First-principles data

tetragonal YPdBi (space group P4/nmm, tetragonal) by r2SCAN+rVV10 => ρ$_{calc}$ 9.40 g/cm3, energy relative to competing phases 134 meV per atom, cohesive energy (E$_{coh}$) 4.70 eV atom⁻¹, total DOS at the Fermi energy 0.15 per eV per atom
Ge, doped with 10^19.75 cm⁻³ Ga, grown at 900 °C by HSE (25% exact exchange in Si, 33% in Ge) defect energies in mass action => log10 of the p-type carrier density in 1/cm³ 19.75, base-10 logarithm of the equilibrium solubility in cm⁻³ 20.72, chemical potential excess over saturation -0.644 eV
(101) marcasite-type RuP$_2$ surface (space group Pnnm, orthorhombic) by PET-MAD, on structures that it relaxed and DFT didn't (remark: on (101), nearest to P and Ru) => CH$_4$ dissociation final-state energy E$_{FS}$ (adjacent fragments, ML potential energies and geometries) 0.68 eV
trigonal Sc$_2$HfO$_4$I$_2$ (space group P$\bar{3}$m1, trigonal) by r2SCAN+D4 => magnetic moment 0.0 Bohr magnetons per atom
Ni2Si2Tb (space group I4/mmm), (103) surface plane, spin-restricted by DFT (r2SCAN) => surface energy σ 1.6 J m-2
Zn4P6ON12 (space group I-43m), (111) surface by DFT (r2SCAN) (remark: may be polar) => surface energy σ 2.2 J m-2
tetragonal Ni$_3$Si (space group I4/mmm, tetragonal) by DFT (r2SCAN) => ρ$_{calc}$ 8.12 g/cm3, cohesive energy (E$_{coh}$) 5.05 eV atom⁻¹, total DOS at the Fermi energy 0.502 per eV per atom [measured: Ni3Si (cubic, Pm-3m): density = 7.9 g/cm³]
Ca[B(OH)4]2·2H2O (space group P2/c) by r2SCAN+rVV10 => average volume per atom 8 Å³ per atom [measured: volume = 8.27 Å³/atom (diffraction)]
orthorhombic AgAlO$_2$, neutral Ag vacancy by DFT (r2SCAN) => vacancy-induced change in total magnetic moment 0.00 μB
(001) orthorhombic ordered TiTa$_{0.5}$Nb$_{0.5}$ surface (space group Immm, orthorhombic) by r2SCAN+rVV10 => surface energy σ 2.3 J m-2
(001) tetragonal CaAgSb surface (space group P4/nmm, tetragonal) by r2SCAN+rVV10 => VBM depth below vacuum 2.5 eV
(211) tetragonal Mo$_2$B surface (space group I4/mcm, tetragonal) by r2SCAN+rVV10 => WF 4.8 eV
tetragonal Te$_3$I (space group P4/nmm, tetragonal) by rev-vdW-DF2 => magnetic moment 0.0 Bohr magnetons per atom
Pd Σ11(113) with Ge by DFT (PBE) => γ$_{GB}$ 0.227 J m-2, solute segregation energy -0.204 eV per solute, segregation energy of the most weakly bound solute -0.204 eV, excess free volume per unit boundary area 0.516 Å
(110) tetragonal SrSnP surface (space group P4/nmm, tetragonal) by r2SCAN+rVV10 => surface energy σ 0.5 J m-2
tetragonal SrAl$_2$S$_4$ (space group P4/nbm, tetragonal) by r2SCAN+U, at the ground state's structure => estimated energy gap from the Eu²⁺ 5d level to the bottom of the conduction band 1.01 eV